compound; symmetry; system; measured; theory; result
ordered Rb1.5Na1.5As; R-3m; -; -; r²SCAN; highest phonon frequency at q = 0 for the cell used in the calculation 278.9 cm⁻¹
Ge2Zn3O5; Cm; -; -; r2SCAN0; calculated minimum direct energy gap 4.404 eV
Rb2In2As2O; C2/m; -; -; SevenNet-l3i5+D3(BJ) (machine-learned potential); enthalpy of formation -0.72 eV/atom
chalcopyrite CuGaTe2; I-42d; -; formation enthalpy -168.2 kJ/mol; GGA-PBEsol; enthalpy of formation -0.24 eV/atom
wurtzite indium(III) antimonide; -; -1.5% biaxial strain parallel to (0001); "InSb (P63mc): a = 4.571, c = 7.522 Å (nanostructure, X-ray diffraction); unstrained InSb (cubic -43m, F-43m): density 5770 kg/m³"; r²SCAN; "unit-cell edge length a 4.555 angstrom; lattice constant c 7.666 angstrom; ρ 5.704 g/cm³; mean distance to the closest neighbouring atom 2.811 angstrom; shortest In nearest-neighbour distance 2.811 angstrom; longest In–neighbour distance in the first coordination sphere 2.839 angstrom"
MnO; Cmc21; -1% biaxial strain in the (001) plane; unstrained MnO (Fm-3m): volume 10.97 Å³/atom (diffraction); HSE06; volume 13.1 A^3/atom
double perovskite Ba2MgWO6; Fm-3m; -; -; LDA; enthalpy of formation -3.13 eV/atom
ordered Sn0.25Si0.75; Cm; +3% biaxial strain parallel to (001); -; HSE06; calculated band gap 0.69 eV
MgCd2ZnTe4; I-4; -; -; GGA-PBEsol; "directionally averaged hole effective mass (harmonic mean) 0.220 m₀; VRH shear modulus G 15.18 GPa; Hill-averaged Young's modulus 40.64 GPa; elastic stiffness constant C11 54.21 GPa; elastic stiffness constant C12 35.55 GPa"
beryllium sulphide; P-3m1; -; -; DD-RSH-CAM; calculated minimum direct energy gap 6.489 eV
BaSbO3; R-3; -; -; HSE06; "unit-cell edge length a 5.996 angstrom; lattice constant c 14.62 angstrom; ρ 6.722 g/cm³; mean distance to the closest neighbouring atom 2.188 angstrom; shortest O nearest-neighbour distance 2.002 angstrom; longest O–neighbour distance in the first coordination sphere 2.248 angstrom"
MgPt5; Cmmm; -; -; HSE06; volume 15.1 A^3/atom
HfTaMo4; Cmmm; lattice fixed to that of TiTaMo4; -; r²SCAN; bulk resistivity at room temperature 5.1 μΩ cm
CdHg2Zn2Te5; I-4m2; -; -; MN12-L; calculated minimum direct energy gap 0.187 eV
PdAl2; P-62m; -; -; r²SCAN; B0 136 GPa
Sr2SnAgN; P4/mmm; -; -; HSE06; wavenumber of the lowest-lying optical phonon at the Brillouin zone centre (negative if imaginary) -34.32 cm⁻¹